With r2SCAN+rVV10, we obtain for the (12-30) surface of MoTe in P63/m a work function of 5.1 eV.
Calculations on Bi₃NaSe₅ in C2/m with r2SCAN+rVV10 yield a formation energy of -0.6 eV/atom.
With r2SCAN, we obtain for Ti4InC2 in Cmcm (remark: the magnetic order is undecided) a largest atomic moment of 0.22 μB, a magnetisation of 0.00 T, a size of the spin polarisation at Fermi level of 0.00 % and a lead of parallel spins over the best other order of -2 meV per magnetic atom.
With r2SCAN, we obtain for Au₆Ca₂Ge₃ in P6̄2m a volume of 21 Å³/atom.
With r2SCAN, we obtain for AlScB₃ in R3̄m a bulk modulus of 174 GPa.
Calculations on ScZrP in Pnma with r2SCAN yield a calculated band gap of 0.0 eV.
With PBEsol, we obtain for Cu₁₅MnLa₁₆Sb₃₂ in I4̄2m a density of 7.68 g/cm³, an energy above competing phases of 6 meV/atom and a states at Fermi level of 0.31 per eV per atom.
Calculations on BiYCaS₄ in P2/m with r2SCAN+rVV10 yield a bulk modulus of 52 GPa.
Experimentally, PdZr2 (I4/mmm) has a volume of 19.87 Å³/atom (diffraction). With r2SCAN+rVV10, we obtain for PdZr₂ in I4/mcm a volume of 20 Å³/atom.
Calculations on Cu₃Ni₂La₃ in Cmcm with r2SCAN+rVV10 yield a volume of 21 Å³/atom.
With r2SCAN+rVV10, we obtain for a (311)-oriented AuLi₂Sb surface in F4̄3m (remark: perhaps lowered by a distortion) a surface energy of 0.7 J/m2.
With r2SCAN, without spin-orbit coupling, over all directions, we obtain for CaAl2Si2-type Mg₂BaAs₂ an electron effective mass of 0.41 m_e.